Simulation summary

When the Ruddlesden-Popper form of Sr4Ti3O10 ((001) film at +1% biaxial strain, space group Cmce, the ideal Ruddlesden-Popper cell's axes a ≤ b) is calculated with DFT (LDA) (remark: not checked against measurements; one mode may be slightly unstable), the lattice constant a is 3.888 Å, the lattice constant b is 3.888 Å, the lattice constant c is 27.555 Å, the volume per formula unit is 208.22 Å³ and the mean bond angle at the anions that join octahedra is 175.2 degrees. When wurtzite-structure GaN with 8.33% of its cation sites occupied by Sc ((0001) film at 0% biaxial strain, one quasi-random Ga44Sc4N48 cell) is calculated with r2SCAN+rVV10 (remark: not checked against measurements), the lattice constant a is 3.205 Å and the lattice constant c is 5.188 Å. When wurtzite-structure AlN containing 25 at.% calcium and 25 at.% zirconium relative to total cations (stress-free, one quasi-random Al24Ca12Zr12N48 cell) is calculated with DFT-r2SCAN (remark: not checked against measurements), the lattice constant a is 3.432 Å and the lattice constant c is 5.165 Å. We ran DFT-HSE06 on lanthanum- and gadolinium-doped Pca2_1 Hf0.5Zr0.5O2 with the two dopants on 3.12% and 3.12% of the cation sites respectively and 1.56% of the O sites vacant for charge compensation (stress-free, one quasi-random Hf15Zr15LaGdO63 cell) (remark: not checked against measurements) and found that its lattice constant a is 5.278 Å, its lattice constant b is 5.067 Å and its lattice constant c is 5.109 Å. When Au2InGa2 in P63/mmc is calculated with DFT-r2SCAN, the lattice constant a is 4.222 Å and the lattice constant c is 13.058 Å. As measured, Au2InGa2 (P63/mmc) has a = 4.205, c = 12.967 Å (powder X-ray diffraction). We ran DFT-PBEsol on Lu-doped rocksalt GaN with 4.17% of the cation sites substituted (stress-free, one quasi-random Ga46Lu2N48 cell) (remark: not checked against measurements) and found that its lattice constant a is 4.247 Å. When wurtzite Al0.75Sc0.25N doped with Zr (6.25% of cation sites), charge-compensated by cation vacancies (2.08% of cation sites) ((0001) film at -1% biaxial strain, one quasi-random Al32Sc12Zr3N48 cell) is calculated with r2SCAN+rVV10 (remark: not checked against measurements), the lattice constant a is 3.243 Å and the lattice constant c is 4.989 Å. When wurtzite-structure Ga0.75Sc0.25N with 8.33% of its cation sites occupied by In (stress-free, one quasi-random Ga32Sc12In4N48 cell) is calculated with DFT (LDA) (remark: not checked against measurements), the lattice constant a is 3.266 Å and the lattice constant c is 5.195 Å. We ran DFT-r2SCAN on Pd2Nb in Immm (axes a < b < c) and found that its lattice constant a is 2.829 Å, its lattice constant b is 3.928 Å and its lattice constant c is 8.412 Å. We ran DFT-r2SCAN on wurtzite Al0.75Sc0.25N with P on 8.33% of the anion sites (stress-free, one quasi-random Al36Sc12P4N44 cell) (remark: not checked against measurements) and found that its lattice constant a is 3.294 Å and its lattice constant c is 5.050 Å. When anatase TiO2 with 1 Ti replaced by Zr in a supercell of 8 formula units ((101) film at 0% biaxial strain, space group P-42m, the ideal anatase cell's axes) is calculated with DFT-PBEsol (remark: not checked against measurements), the lattice constant a is 3.796 Å, the lattice constant b is 3.796 Å, the lattice constant c is 9.721 Å and the volume per formula unit is 35.02 Å³. We ran RPBE on InPdLi2 in F-43m and found that its lattice constant a is 6.490 Å. We ran DFT-PBEsol on polar Pca2₁ Hf0.5Zr0.5O2 containing La on 6.25% of cation sites together with compensating O-site vacancies on 1.56% of O sites ((111) film at +1% biaxial strain, one quasi-random Hf15Zr15La2O63 cell) (remark: not checked against measurements) and found that its lattice constant a is 5.289 Å, its lattice constant b is 5.082 Å and its lattice constant c is 5.120 Å. When polar orthorhombic (Pca21) HfO2 with Ca on 6.25% of the cation sites and Mo on 6.25% of the cation sites (stress-free, one quasi-random Hf28Ca2Mo2O64 cell) is calculated with DFT-r2SCAN (remark: not checked against measurements), the lattice constant a is 5.258 Å, the lattice constant b is 5.041 Å and the lattice constant c is 5.072 Å. When hexagonal MoP is calculated with RPBE, the lattice constant a is 3.257 Å and the lattice constant c is 3.206 Å. In the lab, MoP (P-6m2) shows a = 3.223, c = 3.191 Å (WC type). We ran r2SCAN+rVV10 on Lu-doped rocksalt Ga0.75Sc0.25N with 2.08% of the cation sites substituted (stress-free, one quasi-random Ga35Sc12LuN48 cell) (remark: not checked against measurements) and found that its lattice constant a is 4.303 Å. When polar orthorhombic (Pca21) Hf0.5Zr0.5O2 with Y on 3.12% of the cation sites and Ta on 3.12% of the cation sites (stress-free, one quasi-random Hf15Zr15YTaO64 cell) is calculated with r2SCAN+rVV10 (remark: not checked against measurements), the lattice constant a is 5.254 Å, the lattice constant b is 5.045 Å and the lattice constant c is 5.068 Å. We ran DFT-PBEsol on wurtzite ZnO with Ca on 4.17% of the cation sites (stress-free, one quasi-random Zn46Ca2O48 cell) (remark: not checked against measurements) and found that its lattice constant a is 3.249 Å and its lattice constant c is 5.226 Å. We ran DFT (LDA) on wurtzite-structure ZnO with 16.7% of its cation sites occupied by Mg ((0001) film at +2% biaxial strain, one quasi-random Zn40Mg8O48 cell) (remark: not checked against measurements) and found that its lattice constant a is 3.259 Å and its lattice constant c is 5.022 Å. We ran r2SCAN+rVV10 on Ga-doped rocksalt AlN with 8.33% of the cation sites substituted (stress-free, one quasi-random Al44Ga4N48 cell) and found that its lattice constant a is 4.050 Å. We ran DFT-HSE06 on wurtzite-structure GaN containing 6.25 at.% magnesium and 2.08 at.% molybdenum relative to total cations (stress-free, one quasi-random Ga44Mg3MoN48 cell) (remark: not checked against measurements) and found that its lattice constant a is 3.202 Å and its lattice constant c is 5.188 Å. When perovskite BaZrO3 ((001) film at 0% biaxial strain, space group I4/mcm, pseudocubic axes a ≤ b) is calculated with r2SCAN+rVV10 (remark: not checked against measurements; its symmetry isn't settled), the lattice constant a is 4.194 Å, the lattice constant b is 4.194 Å, the lattice constant c is 4.196 Å, the volume per formula unit is 73.81 Å³ and the mean bond angle at the anions that join octahedra is 176.8 degrees. When CaCu5-type Cu5La is calculated with DFT-r2SCAN, the lattice constant a is 5.154 Å and the lattice constant c is 4.0525 Å. When it is measured, a = 5.169 Å (CaCu5 type). We ran DFT-r2SCAN on Lu-doped layered hexagonal GaN (8.33% of cation sites, layers held flat) (clamped to the wurtzite phase's (0001) plane at +2% biaxial strain, one quasi-random Ga44Lu4N48 cell) (remark: not checked against measurements) and found that its lattice constant a is 3.293 Å and its lattice constant c is 4.902 Å. We ran r2SCAN+rVV10 on B1-phase GaN with Ca occupying 8.33% and Ti occupying 8.33% of cation sites (stress-free, one quasi-random Ga40Ca4Ti4N48 cell) (remark: not checked against measurements) and found that its lattice constant a is 4.278 Å. We ran DFT-r2SCAN on B3 (zinc blende) Al0.75Sc0.25N substitutionally doped with 8.33 cation% Zn and 8.33 anion% O (stress-free, one quasi-random Al32Sc12Zn4N44O4 cell) (remark: not checked against measurements) and found that its lattice constant a is 4.509 Å. When layered hexagonal (held flat) Al0.75Sc0.25N with In on 4.17% of the cation sites (stress-free, one quasi-random Al34Sc12In2N48 cell) is calculated with DFT-r2SCAN (remark: not checked against measurements), the lattice constant a is 3.415 Å and the lattice constant c is 4.300 Å. We ran r2SCAN+rVV10 on polar orthorhombic (Pca21) ZrO2 with N on 3.12% of the anion sites and compensating vacancies on 1.56% of the O sites ((111) film at +2% biaxial strain, Zr32O61N2 cell) (remark: not checked against measurements) and found that its lattice constant a is 5.311 Å, its lattice constant b is 5.110 Å and its lattice constant c is 5.126 Å. We ran DFT-r2SCAN on polar Pca2₁ ZrO2 containing B on 6.25% of cation sites together with compensating O-site vacancies on 1.56% of O sites (stress-free, one quasi-random Zr30B2O63 cell) (remark: not checked against measurements) and found that its lattice constant a is 5.281 Å, its lattice constant b is 5.058 Å and its lattice constant c is 5.103 Å. We ran r2SCAN+rVV10 on polar orthorhombic (Pca21) ZrO2 with uncompensated vacancies on 3.12% of the O sites ((001) film at +2% biaxial strain, Zr32O62 cell) (remark: not checked against measurements) and found that its lattice constant a is 5.374 Å, its lattice constant b is 5.164 Å and its lattice constant c is 5.001 Å. We ran RPBE on D022 Al3V in I4/mmm and found that its lattice constant a is 3.796 Å and its lattice constant c is 8.365 Å. Experiment gives it a = 3.78, c = 8.321 Å (diffraction). We ran DFT-PBEsol on polar Pca2₁ ZrO2 containing Sm on 18.8% of cation sites together with compensating O-site vacancies on 4.69% of O sites (stress-free, one quasi-random Zr26Sm6O61 cell) (remark: not checked against measurements; the polar phase is strongly distorted) and found that its lattice constant a is 5.254 Å, its lattice constant b is 5.144 Å and its lattice constant c is 5.171 Å.